Computed values

La3NiIr2Sn3 [P-62m]; r²SCAN; L*: 75; a* (CIELAB colour): 3; CIELAB b* (+ yellow, − blue): -1; C* (CIELAB color): 3
V6O7F5 [Pm]; HSE; max abs(m) in V atomic spheres: 1.49 Bohr magnetons
C6H12Cl2MnN4O2 [P2_1/c]; HSE; calculated Eg (direct): 5.02 eV
Ra2La2Mn4O11 [Cmmm]; r2SCAN+U; valence-band separation Ev1 − Ev2 within the VBM spin channel: 0.00 eV
NiCu5 [Amm2]; r²SCAN; imaginary part of the interband dielectric function at 0.5 eV: 49; imaginary part of the interband dielectric function at 0.75 eV: 40; imaginary part of the interband dielectric function at 1 eV: 32; imaginary part of the interband dielectric function at 1.25 eV: 26; imaginary part of the interband dielectric function at 1.5 eV: 21; imaginary part of the interband dielectric function at 2 eV: 16
CdGaCl5 [C2/c]; r2SCAN+rVV10 shifted to the HSE06 gap; RI (long-wavelength limit): 1.77; high-frequency dielectric constant: 3.12; n(589 nm): 1.80; Δn (long-wavelength limit): 0.045; optical birefringence at 589 nm: 0.049; νd: 33
La5Ni6Ga11 [Cmmm]; r²SCAN; bare plasma frequency ωpl: 2.27 eV; root-mean-square Fermi velocity: 3.16 ×10⁵ m/s; figure of merit ρ0λ: 33.8 ×10⁻¹⁶ Ω m²; minimum plasma frequency: 1.33 eV; maximum Drude plasma frequency: 3.19 eV; ρ × λ (best axis): 19.8 ×10⁻¹⁶ Ω m²
Mg2NiPd9 [P4/mmm]; r²SCAN; average volume per atom: 15 Å³ per atom
Tl3Sc2CrS6 [C2/m]; r²SCAN; NN Cr–S separation: 2.47 Å; NN Sc–S separation: 2.59 Å; NN Tl–S separation: 3.17 Å
β-CrPO4 [Cmcm]; r2SCAN+U; pressure derivative of the band gap: 29.9 meV/GPa; calculated dE_g/d ln V: -3.73 eV; calculated change in the smallest direct energy gap per unit volumetric strain: -4.02 eV; log-log slope of magnetic moment versus volume: 0.13; bulk modulus under hydrostatic loading: 125 GPa
Chevrel LiMo6Se8; r²SCAN; formation enthalpy: -0.7 eV/atom
ScRu2Al2 [P4/mbm]; r²SCAN; imaginary part of the interband dielectric function at 3 eV: 8.8; imaginary part of the interband dielectric function at 5 eV: 9.7
K3NaTe2 [Ibam]; r2SCAN+rVV10; electron effective mass: 0.27 m₀
MgSc2NbN4 [P2/m]; r²SCAN; magnitude of the Nb quadrupole coupling constant: 41.3 MHz; highest ν_NQR(Nb): 6.79 MHz
FeRhAu [Cmcm]; r²SCAN; occupation n_3d per Fe atom: 6.5; centre of gravity of the occupied Fe 3d states with respect to the Fermi energy: -3.62 eV; occupation n_4d per Rh atom: 8.5; centre of gravity of the occupied Rh 4d states with respect to the Fermi energy: -2.43 eV; occupation n_5d per Au atom: 9.7; centre of gravity of the occupied Au 5d states with respect to the Fermi energy: -4.91 eV
GeIrS3 [P21/m]; r2SCAN+rVV10; bulk resistivity times mean free path along the axis where the product is largest: 66.1 ×10⁻¹⁶ Ω m²
YbInBr3 [Cmcm]; r2SCAN+rVV10; NN Yb–Br separation: 2.85 Å; NN In–Br separation: 3.22 Å
β-C2S; r²SCAN; incompressibility: 109 GPa; vs experiment: bulk modulus = 103 GPa (powder)
Sc2Pt5Al [Pbam]; r²SCAN; calculated bandgap energy: 0.0 eV
KAgSn2Br6 [P1]; r2SCAN+rVV10; formation enthalpy: -0.9 eV/atom
Zn6Ga [R-3]; r²SCAN; volume-normalised absorption cross-section of a small spherical particle in water over 400–700 nm: 4.5 μm²/μm³; volume-normalised absorption cross-section of a small spherical particle in water over 700–1350 nm: 2.0 μm²/μm³
RbTlMnBr4 [P2_1/m]; r2SCAN+U+rVV10; Curie–Weiss temperature: -5.1 K
Mg2Pd2Ga3 [C2/m]; r²SCAN; reflectivity at 450 nm: 60 %; reflectivity at 550 nm: 63 %; reflectivity at 633 nm: 64 %; reflectivity at 650 nm: 64 %
Sc12Co6In [Im-3]; r²SCAN; modulus of rigidity (G): 41.5 GPa; modulus of elasticity: 105 GPa; Poisson's ratio ν: 0.27; ρ_calc: 4.60 g cm⁻³; bulk modulus under hydrostatic loading: 74.7 GPa; Ranganathan–Ostoja-Starzewski anisotropy index: 0.00
alpha-sodium azide; r²SCAN; modulus of rigidity (G): 10.2 GPa; modulus of elasticity: 27.2 GPa; Poisson's ratio ν: 0.33; ρ_calc: 1.93 g cm⁻³; bulk modulus under hydrostatic loading: 20.4 GPa; Ranganathan–Ostoja-Starzewski anisotropy index: 6.7; vs experiment: bulk modulus = 17.56 GPa (equation of state); NaN3 (hexagonal, R-3m): density = 1.846 g/cm³ (293 K)
SrCuGe [I4_1md]; r²SCAN; modulus of rigidity (G): 35.2 GPa; modulus of elasticity: 88.2 GPa; Poisson's ratio ν: 0.25; ρ_calc: 5.41 g cm⁻³; bulk modulus under hydrostatic loading: 59.3 GPa; Ranganathan–Ostoja-Starzewski anisotropy index: 0.05
Hg2Ge2As3P [C2]; HSE; calculated Eg (with SOC): 0.00 eV
MgPd2Al3 [P6/mmm]; r²SCAN; electronic density of states at the Fermi level N(EF): 0.26 per eV per atom
C7H9ClN4O2 [P-1]; r2SCAN+rVV10; electron effective mass: 8.40 m₀
MgZn3Te4 [I-42m]; r2SCAN+rVV10; 11 component of the elastic stiffness tensor in Voigt notation: 66.0 GPa; 12 component of the elastic stiffness tensor in Voigt notation: 39.3 GPa; 13 component of the elastic stiffness tensor in Voigt notation: 39.5 GPa; 33 component of the elastic stiffness tensor in Voigt notation: 65.7 GPa; 44 component of the elastic stiffness tensor in Voigt notation: 28.2 GPa; 66 component of the elastic stiffness tensor in Voigt notation: 28.2 GPa
C13H13Cl2CuN3OS [P-1]; HSE; max abs(m) in Cu atomic spheres: 0.70 Bohr magnetons
Ce5Mg41 [I4/m]; r²SCAN; avg. Bader charge (Ce): 0.99 e; avg. Bader charge (Mg): -0.05 e